When Te<sub>S</sub> (site 1 of 4) in In<sub>3</sub>GaS<sub>4</sub> (space group P2/m) (1/16 substitution) is calculated with r²SCAN+SOC (remark: doubtful: it includes the strain energy of another functional's geometry), the substitution energy is 0.98 eV.

We ran r2SCAN on neutral V<sub>Cs</sub> in CsInBr<sub>3</sub> (space group R-3) (30-atom cell, μ<sub>i</sub> = μ<sub>i</sub>(pure element)) and found that its energy of formation is 3.98 eV.

We ran PBEsol on Mn<sub>3</sub>Ge(10-11) surface (space group P6<sub>3</sub>/mmc) (d<sub>slab</sub> = 12.0 Å) (remark: doubtful) and found that its net magnetization is 0.91 μ_B/atom.

When Ru<sub>2</sub>IrSi<sub>3</sub> (space group P4/mmm) is calculated with r²SCAN+SOC, the mean density of states in a window of roughly ±0.2 eV centred on E<sub>F</sub> is 0.484 states/eV per atom.

We ran vdW-DF2 on Pd<sub>4</sub>Te(001) surface (space group P-42<sub>1</sub>c) (d<sub>slab</sub> = 14.4 Å) and found that its calculated VBM–CBM gap is 0.00 eV.

When Sn<sub>Ge</sub> in FeGaGe (space group Fddd) (1/12 substitution) is calculated with PBEsol, the a is 4.764 angstrom, the unit-cell edge length b is 8.574 angstrom, the c lattice constant is 16.40 angstrom, the average bond length at the dopant site (15 nearest neighbors) is 2.926 angstrom and the volume change per atom is 1.327 %.

We ran r2SCAN on ScAgF<sub>4</sub>(010) surface (space group P2<sub>1</sub>/c) (d<sub>slab</sub> = 7.8 Å) and found that its ionization energy is 6.67 eV.

When Sc<sub>5</sub>Bi<sub>4</sub>Se (space group I4/mmm) is calculated with r²SCAN+SOC (remark: doubtful: it includes the strain energy of another functional's geometry), the formation energy from the elements is -1.01 eV per atom.

We ran LDA on an Au-on-Cu substitution (Au_Cu) (next to 2 Al, 6 Cu, 2 Nb and 2 Ta) in TaNbCu3Al3 (space group P4mm, #99) (1/12 substitution) and found that its mean density of states in a window of roughly ±0.4 eV centred on E<sub>F</sub> is 0.557 states/eV per atom.

We ran r2SCAN on the (110) surface of ZrAu2Ga (space group Fm-3m) (9.3 Å film) and found that its specific surface energy is 1.12 J m⁻².

When BiInO3 (space group R3c) is calculated with MACE-MPA-0 (machine-learned potential), the atomic volume is 15.0 Å^3/atom. As measured, BiInO3 (Pna21) has a volume of 13.99 Å³/atom (diffraction).

When barium indium oxide (space group C2/m) is calculated with r2SCAN, the atomic volume is 17.2 Å^3/atom. Experimentally, Ba2In2O5 (Ima2) has a volume of 16.97 Å³/atom (diffraction).